First-principles data

A Hf dopant on a Ti site in TiBiAl2O6 (space group R3) (1 in 4) was studied in vdW-DF2, where its density of states within about 0.4 eV of the Fermi energy equals 0.233 states/eV per atom, its spin polarization ratio near the Fermi energy equals 92.05 %, its M_tot per cell equals 3.999 μ_B and its max. atomic spin moment ms equals 1.131 μ_B. The (110) surface plane of Mg3ZnIn (space group C2/m) (8.1 Å film) was studied in hybrid DFT (HSE06) (remark: doubtful: it includes the strain energy of another functional's geometry), where its surface energy per unit area equals 0.7 J m-2. Within LAK, a Te dopant on a S site in MgCu2SiSSe3 (space group Cm) (1 in 4) (remark: doubtful: it includes the strain energy of another functional's geometry) is found to have a ΔE_sub of 1.4 eV. Within DFT (r2SCAN), a neutral Na vacancy (9-fold site) in hexagonal Na3P (space group P63/mmc) (24-atom cell, P-rich) is found to have an E_form of 1.0 eV. A Zr dopant on a Ti site (site 2 of 2) in Ti8GaC4 (space group I4/m) (12.5% Zr) was studied in DFT (r2SCAN), where its lattice constant a equals 10.66 Å, its lattice constant c equals 3.136 Å, its average of the 3 shortest interatomic distances from the doping site equals 2.275 Å and its change in average atomic volume equals 2.955 %. Ba2Sr2P2O (space group I4/mmm) was studied in DFT (PBEsol), where its volume equals 28 Å³ per atom. The (11-20) surface plane of ordered Cs0.5Na0.5CdSb (space group P-3m1) (7.3 Å film) was studied in hybrid DFT (HSE06), where its computed energy gap equals 0.6 eV. Within rev-vdW-DF2, the (001) surface of ScBN2 (space group C2/m) (4.9 Å film) is found to have a work function of 4.8 eV. A Hf dopant on a Sc site (12-fold site) in Sc6ZnTe2 (space group P-62m) (1 in 18) was studied in r2SCAN+SOC (remark: doubtful: it includes the strain energy of another functional's geometry), where its ΔE_sub equals 0.3 eV. The (101) surface plane of Li6S2Se (space group I4/mmm) (4.0 Å film) was studied in DFT-LDA (remark: doubtful: it includes the strain energy of another functional's geometry), where its surface energy per unit area equals 0.5 J m-2. The (100) surface of V2MoAu (space group P4/nmm) (9.2 Å film) was studied in BEEF-vdW (remark: doubtful: it includes the strain energy of another functional's geometry), where its surface energy per unit area equals 2.3 J m-2. Within DFT (r2SCAN), CaTiF6 (space group C2/m) is found to have a volume of 17 Å³ per atom. In experiments on CaTiF6 (R-3m), the volume is 16.99 Å³/atom (diffraction). The (10-10) surface plane of Y2ScGa6 (space group P6/mmm) (19.0 Å film) was studied in DFT (PBEsol), where its avg. NN distance rNN equals 2.647 Å, its film thickness t from the outermost nuclear positions equals 17.42 Å and its minimum interatomic distance equals 2.422 Å. Within MACE-MPA-0 (machine-learned potential), LaTi2O6 (space group I-42m) is found to have a volume of 13 Å³ per atom. SrScAgTe3 (space group Cmcm) was studied in DFT (PBEsol), where its strong-absorption onset (α = 10 μm⁻¹) equals 1.467 eV, its reflectance (589 nm) equals 41.11 %, its optical constant n at 589 nm equals 4.037, its optical extinction coefficient at a wavelength of 589 nm equals 1.431, its optical constant n at 193 nm equals 1.407 and its optical extinction coefficient at a wavelength of 193 nm equals 2.105. A two-dimensional crystal of TlHCl2 (space group P2_1/m) (2 layers) was studied in DFT-LDA, where its electron affinity (EA) equals 3.5 eV. YMn3Al2Ga2O12 (space group C2/m) was studied in DFT (PBEsol) (remark: not the ground state), where its polycrystalline longitudinal elastic wave velocity vl equals 8.188 km/s, its polycrystalline shear wave velocity equals 4.564 km/s and its ΘD (elastic) equals 713.2 K. An Au dopant on a Nb site in Cr3Si-type Nb3Al (1 in 24) was studied in r2SCAN+rVV10, where its ΔE_sub equals -0.7 eV. Within MS1, a neutral Os-on-Sb antisite in NbOsSb (space group F-43m) (24-atom cell) is found to have a M_tot per cell of 1.071 μ_B and a max. atomic spin moment ms of 0.248 μ_B. Within DFT (r2SCAN), a neutral vacancy on the Sc sublattice in ScTaCr4 (space group F-43m) (24-atom cell, from the pure elements) is found to have an E_form of 5.2 eV. Within hybrid DFT (HSE06), the (010) surface plane of VNiGe (space group Pnma) (3.6 Å film) (remark: doubtful: it includes the strain energy of another functional's geometry) is found to have a surface energy per unit area of 2.0 J m-2. Within DFT (r2SCAN), the (101) surface plane of PdZnIn4 (space group P4/mmm) (11.1 Å film) is found to have a surface energy per unit area of 0.7 J m-2. The (010) surface plane of CaLaCuTe3 (space group P2_1/m) (4.3 Å film) was studied in r2SCAN+rVV10, where its electron affinity (EA) equals 3.3 eV. A neutral Pd-on-Ge antisite defect in PdGeTe (space group P2_13) (24-atom cell) was studied in DFT (r2SCAN), where its mean radial shift ⟨Δr⟩ of the defect's first neighbours (negative if inward) equals 0.012 Å and its largest displacement of a host atom equals 0.326 Å. Within DFT-LDA, TiNH (space group P4/nmm) is found to have a volume of 9 Å³ per atom. Within BEEF-vdW, ScTi7As8 (space group Cm) (remark: doubtful: it includes the strain energy of another functional's geometry) is found to have a ΔE_mix vs. P63/mmc ScAs and P63/mmc TiAs of 11.35 meV per atom. Within mBEEF, a neutral Mg-on-Ti antisite in MgTi2C (space group R-3m) (28-atom cell) is found to have a density of states within about 0.4 eV of the Fermi energy of 0.537 states/eV per atom. Within PET-MAD-S 1.6 (machine-learned potential), a two-dimensional crystal of Nb3WTe8 (remark: doubtful: the cell and its end members may not have kept one structure) is found to have an alloy formation energy referenced to the corresponding WTe2 and NbTe2 sheets of -5.583 meV per atom. The (010) surface of Mn2Al3Si2 (space group Cm) (6.0 Å film) was studied in DFT (PBEsol), where its work function equals 4.4 eV. NaYSSe (space group R3m) was studied in DFT (r2SCAN), where its computed widest band gap in the vicinity of the Fermi level equals 2.392 eV and its computed energy separation between the highest filled and lowest empty states equals 2.392 eV. Within LAK, a neutral Al-on-Pt antisite defect in RhPtAl2 (space group Cmmm) (32-atom cell) is found to have a density of states within about 0.4 eV of the Fermi energy of 0.304 states/eV per atom. Within DFT (PBEsol), the (100) surface plane of FeIr2Ni (space group I-4m2) (3.6 Å film) is found to have a magnetic moment per atom of 1.0 Bohr magnetons per atom.